Within DFT-LDA, YScInN3 (Imm2) is found to have an a-axis length of 3.286 Å, a length of lattice vector b of 4.657 Å, a c-axis lattice parameter of 9.746 Å, a ρ_calc of 6.474 g cm⁻³ and a mean NN distance of 2.268 Å.
Within GGA-PBEsol, Pd5CaSe (P4/mmm) is found to have an a-axis length of 4.048 Å, a c-axis lattice parameter of 7.088 Å, a ρ_calc of 9.310 g cm⁻³ and a mean NN distance of 2.608 Å.
Within GGA-PBEsol, MnFe6Pt2Pd (P4mm) is found to have an a-axis length of 2.706 Å, a c-axis lattice parameter of 16.82 Å, a ρ_calc of 11.95 g cm⁻³, a mean NN distance of 2.522 Å, a d_min(Mn–first shell) of 2.393 Å and a longest Mn–X distance (X = first-shell neighbor) of 2.397 Å.
Al2Pd3Ni3 (R3m) (20 GPa) was studied in GGA-PBEsol, where its a-axis length equals 4.040 Å, its c-axis lattice parameter equals 19.90 Å, its ρ_calc equals 9.727 g cm⁻³, its mean NN distance equals 2.413 Å and its mean bond length between the Pd site and its 14 nearest neighbours equals 2.653 Å.
Within GGA-PBE, modderite (CoAs) is found to have an a-axis length of 5.266 Å, a length of lattice vector b of 3.494 Å, a c-axis lattice parameter of 5.861 Å, a ρ_calc of 8.245 g cm⁻³, a mean NN distance of 2.313 Å and a d_min(As–first shell) of 2.313 Å. In the lab, it shows a = 5.286, b = 3.488, c = 5.867 Å (diffraction, on the paper's own axes) and a density of 8.22 g/cm³ (300 K).
HfS3 (P21/m) was studied in r2SCAN+D3(BJ), where its a-axis length equals 5.087 Å, its length of lattice vector b equals 3.584 Å, its c-axis lattice parameter equals 8.950 Å, its ρ_calc equals 5.636 g cm⁻³, its mean NN distance equals 2.321 Å and its cell angle beta (conventional cell) equals 97.32 deg. Experiment gives it a = 5.114, b = 3.608, c = 8.974 Å (monoclinic ZrSe3-type, powder XRD, on the paper's own axes) and a density of 5.7 g/cm³.
FeLiS2O8 (C2/m) (2 GPa) was studied in GGA-PBEsol, where its a-axis length equals 7.799 Å, its length of lattice vector b equals 5.181 Å, its c-axis lattice parameter equals 6.373 Å, its ρ_calc equals 3.289 g cm⁻³, its mean NN distance equals 1.554 Å and its d_min(S–first shell) equals 1.437 Å.
Within r2SCAN meta-GGA, GeSi3C3Sn (Pm) is found to have an a-axis length of 5.920 Å, a length of lattice vector b of 3.369 Å, a c-axis lattice parameter of 11.24 Å, a ρ_calc of 4.614 g cm⁻³, a mean NN distance of 1.982 Å and a cell angle beta (conventional cell) of 90.02 deg.
Within GGA-PBE, CuOs2LiO6 (R32) is found to have an a-axis length of 5.173 Å, a c-axis lattice parameter of 13.43 Å, a ρ_calc of 8.753 g cm⁻³ and a mean NN distance of 1.934 Å.
Within GGA-PBEsol, ordered ScIn0.5Ga0.5O3 (P-6m2) is found to have an a-axis length of 3.407 Å, a c-axis lattice parameter of 11.84 Å, a ρ_calc of 5.166 g cm⁻³ and a mean NN distance of 2.028 Å.
Within PBE+U, Ni2BiNa3O6 (C2/m) is found to have an a-axis length of 5.469 Å, a length of lattice vector b of 9.477 Å, a c-axis lattice parameter of 5.744 Å and a cell angle beta (conventional cell) of 108.3 deg. In experiments on it, a = 5.4, b = 9.352, c = 5.68 Å (diffraction refinement in C2/m, on the paper's own axes).
Within DFT-LDA, MgBe2P2 (P-3m1) (-0.8% uniaxial strain along [11-20]) is found to have an a-axis length of 3.598 Å, a c-axis lattice parameter of 6.138 Å, a ρ_calc of 2.528 g cm⁻³, a mean NN distance of 2.266 Å, a d_min(Be–first shell) of 2.173 Å and a longest Be–X distance (X = first-shell neighbor) of 2.205 Å. In experiments on unstrained MgBe2P2 (P-3m1), a = 3.65, c = 6.222 Å (Guinier X-ray powder diffraction).
Mg3PSb (P3m1) (2 GPa) was studied in GGA-PBEsol, where its a-axis length equals 4.306 Å, its c-axis lattice parameter equals 6.752 Å, its ρ_calc equals 3.456 g cm⁻³ and its mean NN distance equals 2.669 Å.
Mg5NdCr4 (P-3m1) was studied in GGA-PBE, where its a-axis length equals 4.834 Å and its c-axis lattice parameter equals 11.35 Å.
ZnMn2Se4 (Fd-3m) was studied in GGA-PBE, where its a-axis length equals 10.69 Å, its ρ_calc equals 5.347 g cm⁻³, its mean NN distance equals 2.510 Å, its d_min(Se–first shell) equals 2.482 Å and its longest Se–X distance (X = first-shell neighbor) equals 2.578 Å. In experiments on ZnMn2Se4 (Fd-3m), a = 10.9 Å (spinel).
VBaI6O18 (P1) was studied in PBE+U, where its a-axis length equals 7.556 Å, its length of lattice vector b equals 7.660 Å and its c-axis lattice parameter equals 7.672 Å.
Within GGA-PBE, Co3Rh3WTi (P-4m2) is found to have an a-axis length of 3.711 Å, a c-axis lattice parameter of 7.535 Å, a ρ_calc of 11.47 g cm⁻³ and a mean NN distance of 2.592 Å.
Within GGA-PBE, CoTi2P2 (P63/mmc) is found to have an a-axis length of 3.764 Å and a c-axis lattice parameter of 11.17 Å.
HfSiSe (P4/nmm) was studied in GGA-PBEsol, where its a-axis length equals 3.583 Å, its c-axis lattice parameter equals 8.195 Å, its ρ_calc equals 9.013 g cm⁻³ and its mean NN distance equals 2.663 Å. As measured, it has a = 3.63, c = 8.32 Å and a density of 8.65 g/cm³ (tetragonal, X-ray density).
Within GGA-PBE, ordered Sr0.5Ca0.5S0.5Te0.5 (R3m) (+1% uniaxial deformation along [0001]) is found to have an a-axis length of 4.372 Å, a c-axis lattice parameter of 21.93 Å, a ρ_calc of 3.942 g cm⁻³, a mean NN distance of 3.042 Å, a d_min(S–first shell) of 2.978 Å and a longest S–X distance (X = first-shell neighbor) of 3.057 Å.
MnV2Cr3C8 (Pmm2) was studied in GGA-PBE, where its a-axis length equals 2.518 Å, its length of lattice vector b equals 3.875 Å and its c-axis lattice parameter equals 13.60 Å.
Within GGA-PBE, Au3Rb3Sb2 (R-3m) (-0.75% uniaxial deformation along [0001]) is found to have an a-axis length of 6.682 Å, a c-axis lattice parameter of 21.82 Å, a ρ_calc of 6.441 g cm⁻³, a mean NN distance of 3.082 Å, a d_min(Sb–first shell) of 2.682 Å and a longest Sb–X distance (X = first-shell neighbor) of 2.682 Å. Measurements on unstrained Au3Rb3Sb2 (R-3m) find a = 6.443, c = 21.69 Å (diffraction).
Within GGA-PBEsol, ordered Ge0.25Si0.75O2 (C2) (-2% (001) biaxial strain) is found to have an a-axis length of 6.939 Å, a length of lattice vector b of 6.931 Å, a c-axis lattice parameter of 6.971 Å, a ρ_calc of 2.822 g cm⁻³, a mean NN distance of 1.645 Å and a d_min(O–first shell) of 1.630 Å.
Within GGA-PBEsol, Cu2Co2PtIr (P3m1) (+0.5% uniaxial deformation along [0001]) is found to have an a-axis length of 2.622 Å, a c-axis lattice parameter of 25.14 Å, a ρ_calc of 14.03 g cm⁻³, a mean NN distance of 2.528 Å, a d_min(Pt–first shell) of 2.613 Å and a longest Pt–X distance (X = first-shell neighbor) of 2.685 Å.
Within GGA-PBEsol, SnAl2Ga2O8 (C2/m) (+1% (001) biaxial strain) is found to have an a-axis length of 11.99 Å, a length of lattice vector b of 3.070 Å, a c-axis lattice parameter of 9.478 Å, a ρ_calc of 5.032 g cm⁻³, a mean NN distance of 1.877 Å and a d_min(Al–first shell) of 1.879 Å.
Within GGA-PBEsol, a sheet of ZnSiTe3 is found to have an a-axis length of 3.834 Å, a mean NN distance of 2.688 Å and a thickness between the outermost atoms of 6.624 Å.
Within PBE+D3(BJ), ordered W0.5Mo0.5SSe (P3m1) (+1% (0001) biaxial strain) is found to have an a-axis length of 3.246 Å, a c-axis lattice parameter of 12.40 Å, a ρ_calc of 7.366 g cm⁻³, a mean NN distance of 2.455 Å, a d_min(W–first shell) of 2.420 Å and a longest W–X distance (X = first-shell neighbor) of 2.537 Å.
Ni3CoFe4 (I4/mmm) was studied in GGA-PBEsol, where its a-axis length equals 4.964 Å, its c-axis lattice parameter equals 6.978 Å, its ρ_calc equals 8.855 g cm⁻³ and its mean NN distance equals 2.474 Å.
Within r2SCAN meta-GGA, CuAl (P-1) is found to have an a-axis length of 4.074 Å, a length of lattice vector b of 6.318 Å, a c-axis lattice parameter of 6.318 Å, a ρ_calc of 5.499 g cm⁻³, a mean NN distance of 2.446 Å and a d_min(Cu–first shell) of 2.383 Å. Experiment gives CuAl (body-centered orthorhombic) a density of 5.13 g/cm³.
Within GGA-PBEsol, SnNiCu2 (Amm2) (-2.4% uniaxial deformation along [010]) is found to have an a-axis length of 4.279 Å, a length of lattice vector b of 5.302 Å, a c-axis lattice parameter of 9.304 Å, a ρ_calc of 9.580 g cm⁻³, a mean NN distance of 2.558 Å and a d_min(Cu–first shell) of 2.494 Å.
Within GGA-PBE, WZrLi2O6 (R3) (-4.5% (0001) biaxial strain) is found to have an a-axis length of 4.988 Å, a c-axis lattice parameter of 14.46 Å, a ρ_calc of 6.156 g cm⁻³, a mean NN distance of 1.916 Å, a d_min(Li–first shell) of 1.927 Å and a longest Li–X distance (X = first-shell neighbor) of 2.253 Å.
Within GGA-PBEsol, Mn3Ag2Cu5 (P4/mmm) (-0.8% biaxial strain in the (001) plane) is found to have an a-axis length of 2.792 Å, a c-axis lattice parameter of 16.83 Å, a ρ_calc of 8.838 g cm⁻³, a mean NN distance of 2.576 Å, a d_min(Mn–first shell) of 2.530 Å and a longest Mn–X distance (X = first-shell neighbor) of 3.191 Å.